With PBEsol, we obtain for HgInGaTe4 (space group I-4) a volume of 33 Å³ per atom.

Calculations on Pt3SSe5 (space group R3) with SCAN+rVV10 yield an enthalpy of formation of -0.5 eV atom⁻¹.

With PBEsol, we obtain for NbNiGe (space group P-62m) a volume of 14 Å³ per atom.

With evGW@r2SCAN, we obtain for BaMnWO6 (space group P312) ([11-20] axis strained uniaxially by +2%) a theoretical electronic band gap of 4.5 eV.

Calculations on SrVNO2 (space group Ima2) with PBEsol yield a lowest zone-center optical phonon frequency (negative if imaginary) of -37.72 1/cm.

Measurements on AuSn (B8_1, P63/mmc) find a band gap of 0 eV (a metal, no gap). With HSE06, we obtain for AuSn (space group Fddd) a theoretical electronic band gap of 0.0 eV.

Calculations on Ti3Zn2Ga (space group P4/mmm) (+1.5% biaxial strain in the (001) plane, other dimensions held) with PBEsol yield a lowest zone-center optical phonon frequency (negative if imaginary) of 104.0 1/cm.

With optB88-vdW, we obtain for VPtGa (space group P63/mmc) (remark: not the ground state; doubtful) a N(E) within ~0.2 eV of EF of 1.152 states/eV per atom.

Calculations on Pb5SnS6 (space group C2/m) with HSE06 yield a density of 7.099 g cm⁻³, a ⟨dNN⟩ of 2.947 Å, an a of 7.281 Å, a lattice constant b of 12.61 Å, a lattice constant c of 7.280 Å and a conventional unit cell angle β of 109.5 °.

With PET-OMat-S (machine-learned potential), we obtain for Ag2HgPbTe4 (space group I-42m) an isotropic shear modulus μ (Hill approximation) of 9.86 GPa, a Young's modulus (Voigt–Reuss–Hill average) of 27.04 GPa, an elastic stiffness constant C11 of 43.49 GPa, an elastic stiffness constant C12 of 31.93 GPa, an elastic stiffness constant C13 of 30.83 GPa and an elastic stiffness constant C33 of 41.16 GPa.

Calculations on Hf2Mn (space group I4/mmm) with HSE06 yield an enthalpy of formation of 0.4 eV atom⁻¹.

Calculations on Ti2Zr3WC3 (space group P3m1) with SOGGA yield a volume of 15 Å³ per atom.

With LDA, we obtain for GaPbIO6 (space group P312) (+0.5% biaxial strain in the (0001) plane) an average electronic part of the relative permittivity of 4.584 and a n_avg (long-wavelength limit, mean over directions) of 2.141.

Experiment gives MgSiAs2 (I-42d) a band gap of 1.83 eV. Calculations on chalcopyrite MgSiAs2 (space group I-42d) with HSE06 yield a theoretical electronic band gap of 1.8 eV.

Calculations on CaZr2Co2 (space group I4/mmm) with PBEsol yield a volume of 19 Å³ per atom.

With PBEsol, we obtain for Hf3Si2 (space group P4/mbm) (biaxially strained by -2% in the (110) plane) a lowest zone-center optical phonon frequency (negative if imaginary) of 101.1 1/cm.

With optB86b-vdW, we obtain for Sr2SSe (space group P4/mmm) (-2.25% biaxial strain in the (110) plane) an E_strained − E_unstrained of 12.93 meV atom⁻¹ and an avg. in-plane stress (+ = tension) of -3.314 GPa.

Calculations on Mg2Al3InSe8 (space group R-3m) with HSE06 yield a mixing enthalpy with respect to Fd-3m MgAl2Se4 and Fd-3m MgIn2Se4 of 10.04 meV atom⁻¹.

In the lab, CsBr (Pm-3m) shows a static permittivity of 6.67. With r2SCAN, we obtain for CsBr (space group P63/mmc) a static relative permittivity of 5.

With HSE06, we obtain for Mg2Pb2SnS5 (space group R3m) an enthalpy of formation of -0.9 eV atom⁻¹.

With r2SCANh+SOC, we obtain for BaSc2Te4 (space group Cccm) a theoretical electronic band gap of 2.3 eV.

Calculations on Y2ScGaN4 (space group Pmmm) with PET-MAD-S 1.6 (machine-learned potential) yield an isotropic shear modulus μ (Hill approximation) of 112.4 GPa, a Young's modulus (Voigt–Reuss–Hill average) of 276.0 GPa, a Poisson's ratio (Hill) of 0.228, a polycrystalline P-wave velocity of 7.515 km s⁻¹, a vt (polycrystal) of 4.463 km s⁻¹ and a Debye temperature from elastic constants of 628.7 K.

With HSE03, we obtain for MnBeGeSiAs4 (space group I-4) a highest spin moment of any atom of 4.418 μ_B.

Calculations on SrCuGa3 (space group I4mm) with rSCAN (remark: doubtful: the cell isn't fully relaxed) yield a N(E) within ~0.2 eV of EF of 0.327 states/eV per atom.